| Compound | Symmetry | System | Functional | Remark | Result | observed |
|---|---|---|---|---|---|---|
| thortveitite-type Y₂Si₂O₇ (110) | - | 16.3 Å slab | DFT (PBE) | - | average nearest-neighbour interatomic distance 1.750 Å; separation of the film's two opposite outermost atomic planes 15.12 Å; shortest interatomic distance 1.627 Å | - |
| W₂Mo₅ (100) | C2/m, monoclinic | 9.4 Å slab | DFT (PBEsol) | - | average DOS within approximately ±0.2 eV of the Fermi level 0.929 states/eV per atom | - |
| β-Ga₂O₃ (001) | C2/m, monoclinic | 16.9 Å slab | r2SCAN+D3(BJ) | - | valence band maximum below the vacuum level 7.1 eV | - |
| NbMoB₄ | P6/mmm, hexagonal | Nb-site Hf, 1 out of 4 | rev-vdW-DF2 | doubtful: it includes the strain energy of another functional's geometry | energy of substitution -0.9 eV | - |
| ordered KCd₀.₅Zn₀.₅Bi (11-20) | P-6m2, hexagonal | 9.6 Å slab | DFT (PBEsol) | - | surface formation energy 0.4 J m⁻² | - |
| TaW | Cmmm, orthorhombic | - | DFT-LDA | - | average DOS within approximately ±0.2 eV of the Fermi level 0.744 states/eV per atom; avg. Fermi velocity vF 6.417 10⁵ m/s | - |
| Lu₂CoAl₈ | Cmmm, orthorhombic | Lu-site Nb, 1 out of 6 | DFT (PBEsol) | - | average DOS within approximately ±0.4 eV of the Fermi level 0.334 states/eV per atom | - |
| PbCl2-type YbH₂ (110) | - | 4.4 Å slab | DFT (PBEsol) | - | separation of the film's two opposite outermost atomic planes 4.180 Å; shortest interatomic distance 2.119 Å | - |
| B2 MnPd | - | neutral Pd vacancy defect, 32-atom supercell, Pd-rich conditions | DFT (PBE) | - | ΔEf 1.7 eV | - |
| ordered Cs₀.₅Rb₀.₅GeCl₃ | Pm, monoclinic | - | PET-OMat-S (machine-learned potential) | - | shear modulus (VRH average) 2.52 GPa; Young's modulus (Voigt–Reuss–Hill average) 6.66 GPa; highest zone-center phonon frequency of the computed cell 307.9 cm⁻¹; ΔH_mix relative to RbGeCl₃ (P21/m) and CsGeCl₃ (P21/m) 1.617 meV/atom; Poisson's ratio (Voigt–Reuss–Hill average) 0.323; longitudinal wave velocity of the polycrystalline aggregate 1.905 km/s | - |
| Fe₃Co | R-3m, rhombohedral | Co-site Ni, 20% Ni doping | LDA (VWN) | - | average DOS within approximately ±0.4 eV of the Fermi level 0.999 states/eV per atom; spin polarisation in the vicinity of the Fermi level -12.66 %; total spin magnetic moment of the cell 42.57 μ_B; highest spin magnetic moment among all atomic sites 2.357 μ_B | - |
| Hf2SnS6 | C2/m | - | PBE+D3(BJ) | doubtful | conduction-band effective mass 0.62 m_0 | - |
| ordered Cd₀.₂₅Zn₀.₇₅S | P3m1, trigonal | S-site Br (site 3 of 4), 1 out of 16 | DFT (PBE) | - | unit-cell edge length a 3.936 Å; lattice constant c 13.19 Å; doped-site bond distance d_avg, averaged over the 4 nearest neighbours 2.767 Å; relative change in volume per atom 2.560 % | - |
| ordered In₀.₅Al₀.₅Sb | R3m, rhombohedral | - | DFT (PBE) | - | heat of formation -0.1 eV atom⁻¹ | - |
| SiC | Cmc2₁, orthorhombic | Si-site In (site 2 of 2), 6.25% In-doped, under +2% (11-20) epitaxial strain | DFT (PBEsol) | - | unit-cell edge length a 3.098 Å; b 5.441 Å; lattice constant c 10.28 Å; doped-site bond distance d_avg, averaged over the 4 nearest neighbours 2.126 Å; relative change in volume per atom 0.983 % | - |
| BiSb₃Se₃Te₃ | Pm, monoclinic | - | HSE06@PBE | doubtful: the step to a band edge, which was taken from another method's bands, may not hold here | computed electronic band gap 0.2 eV | - |
| MoRu₇ | Cmm2, orthorhombic | neutral Ru vacancy defect (site 4 of 4), 32-atom supercell | DFT (PBEsol) | - | average DOS within approximately ±0.4 eV of the Fermi level 0.943 states/eV per atom | - |
| TiF₂Br₂ | Cmmm, orthorhombic | - | optB88-vdW | - | V/N 25 Å^3/atom | - |
| TiC | R-3m | under +3% of biaxial strain in the (111) plane | r2SCAN meta-GGA | - | average DOS within approximately ±0.4 eV of the Fermi level 0.138 states/eV per atom | - |
| CdI2 | - | Al substituting for Cd in a sheet, under +2.25% of biaxial strain in its plane, 25% Al | DFT (PBEsol) | - | work function 4.3 eV | - |
| A15 Nb3Sn | Pm-3n | neutral Sn vacancy, 32-atom cell, Sn-rich | DFT (PBEsol) | - | ΔEf 4.7 eV | - |
| Ta₃CN₂ (010) | Imm2, orthorhombic | 4.5 Å slab | DFT (PBEsol) | - | work function 4.7 eV | - |
| ordered In₀.₇₅Al₀.₂₅P | Pmm2, orthorhombic | neutral Al vacancy defect, 32-atom supercell | HSE06 hybrid DFT | - | computed largest gap near EF 0.935 eV; computed E_gap (HOMO-LUMO) 0.292 eV; total spin magnetic moment of the cell 3 μ_B; highest spin magnetic moment among all atomic sites 0.276 μ_B | In0.75Al0.25P (alloy, P63mc): band gap = 2.05 eV (nanostructure, 300 K, cathodoluminescence) |
| LaCuNCl (11-20) | R3m, rhombohedral | 8.0 Å slab | PET-OMat-S (machine-learned potential) | - | surface formation energy 0.5 J m⁻² | - |
| cubic GaP | - | neutral P vacancy defect, 32-atom supercell | DFT (PBEsol) | doubtful | total spin magnetic moment of the cell 0.331 μ_B; highest spin magnetic moment among all atomic sites 0.016 μ_B | - |
| CuBr₂ | C2/m, monoclinic | Cu-site Al, 25% Al-doped, under -0.8% (001) epitaxial strain | PBE+D3(BJ) | doubtful: the average over energy may be far from the value at the Fermi level itself, and can even change the other way | average DOS within approximately ±0.4 eV of the Fermi level 0.523 states/eV per atom | - |
| ordered In₀.₅Ga₀.₅P (11-20) | P3m1, trigonal | 10.0 Å slab | WC | doubtful: it includes the strain energy of another functional's geometry | surface formation energy 0.6 J m⁻² | - |
| AlGa3Te2SeS | P3m1 | - | PET-OMAD-S+D3(BJ) (machine-learned potential) | - | V/N 25 Å^3/atom | - |
| In2Ga2SSe3 | P3m1 | - | PBE+D3(BJ) | - | bulk modulus 29 GPa | - |
| spinel Ni₃S₄ | - | - | DFT (PBE) | - | average DOS within approximately ±0.4 eV of the Fermi level 0.613 states/eV per atom | - |
| Cu3SSe2 | Cmcm | - | r2SCAN meta-GGA | - | average DOS within approximately ±0.4 eV of the Fermi level 0.358 states/eV per atom | - |
| YAl₂N₃ (100) | P2₁/m, monoclinic | 11.1 Å slab | r2SCAN+SOC | - | EA 2.6 eV | - |